DFT results

| compound | symmetry | case | functional | remark | result | experiment |
|---|---|---|---|---|---|---|
| CuGa3Sb2Se2 | No. 115 | - | hybrid DFT (HSE06) | - | bulk modulus 58 GPa | - |
| CsKCaH4 | No. 107 | - | DFT (r2SCAN) | - | electron effective mass 0.79 m_e | - |
| ScMoV4 | F-43m | - | hybrid DFT (HSE06) | - | lowest optical phonon at the zone centre (negative if imaginary) -116.6 cm⁻¹ | - |
| Li4SrAs2 | No. 166 | - | hybrid DFT (HSE06) | - | computed band gap 1.48 eV | - |
| MnO2 | Pnnm | at 4.5 GPa | DFT (r2SCAN) | - | magnetic moment 1.00 μB/atom | - |
| Ta2ZrC2Si | No. 107 | - | DFT (PBEsol) | - | lowest optical phonon at the zone centre (negative if imaginary) 69.67 cm⁻¹ | - |
| 2H-gold | - | hexagonal close-packed starting structure | DFT-LDA | doubtful: it includes the strain energy of another functional's geometry | energy relative to the fcc structure 3.51 meV/atom | - |
| ordered Cd0.25Hg0.25Zn0.5Se | No. 156 | - | hybrid DFT (HSE06) | - | lowest optical phonon at the zone centre (negative if imaginary) 24.46 cm⁻¹ | - |
| BaIrSiO6 | P312 | +2% uniaxial strain along [11-20], other dimensions held | r2SCAN+rVV10 | - | density of states within about 0.2 eV of the Fermi level 0.207 states/eV per atom; spin polarisation near the Fermi level 61.40 %; largest spin moment on one atom 1.249 μB; energy relative to the unstrained cell 4.094 meV/atom; uniaxial stress, positive in tension 4.699 GPa | - |
| silicon dioxide | No. 122 | +3% [110] uniaxial strain | DFT (r2SCAN) | without LO-TO splitting | highest zone-center phonon 1142 cm-1 | unstrained SiO2 (rutile (stishovite), P42/mnm): highest zone-centre phonon 967 cm⁻¹ (Raman scattering) |
| Ag3Cu | No. 123 | - | rev-vdW-DF2 | - | volume 15.8 Å³/atom | - |
| Sc2HfO5 | No. 15 | - | DFT (r2SCAN) | without LO-TO splitting | highest zone-center phonon 748 cm-1 | - |
| Ir2CuTa | Fm-3m | - | hybrid DFT (HSE06) | - | bulk modulus 287 GPa | - |
| CsAlC2S3O3 | No. 1 | - | hybrid DFT (HSE06) | - | computed band gap 2.99 eV | - |
| FePtPdCu | No. 22 | - | DFT (r2SCAN) | - | magnetic moment 1.00 μB/atom | - |
| Y3Ni2Au | No. 123 | at the lattice parameters of Y3Ni2Cu | PET-OMat-S (machine-learned potential) | - | lowest optical phonon at the zone centre (negative if imaginary) 53.53 cm⁻¹ | - |
| magnesium cyanamide | No. 166 | - | evGW0@PBEsol | - | computed band gap 6.27 eV | - |
| Hf2CrIn | No. 123 | +2.4% [100] uniaxial strain | PET-OMat-S (machine-learned potential) | - | lowest optical phonon at the zone centre (negative if imaginary) 77.29 cm⁻¹ | - |
| Ta5Cu | No. 65 | - | DFT (PBEsol) | - | elastic Debye temperature 245.4 K | - |
| CsYTe2 | P63/mmc | - | DFT (r2SCAN) | - | formation energy -1.68 eV/atom | - |
| Y2Sc2As3S | No. 65 | - | DFT (PBEsol) | - | volume 21.3 Å³/atom | - |
| hexagonal magnesium boron nitride | - | biaxial ε∥ = +1.5%, (0001) plane | MS1 | - | energy relative to the unstrained cell 3.349 meV/atom; mean in-plane stress, positive in tension 3.146 GPa | - |
| ordered Ca2SnTe1.5Se1.5 | No. 12 | - | DFT (PBEsol) | doubtful: it relaxed to a cell whose proportions differ from the given one's by over 8% | longitudinal speed of sound in a polycrystal 4.066 km/s; transverse speed of sound in a polycrystal 2.318 km/s; elastic Debye temperature 250.7 K | - |
| GaB2P3 | No. 156 | biaxial ε∥ = +1.6%, (0001) plane | TM | - | volume 14.4 Å³/atom | - |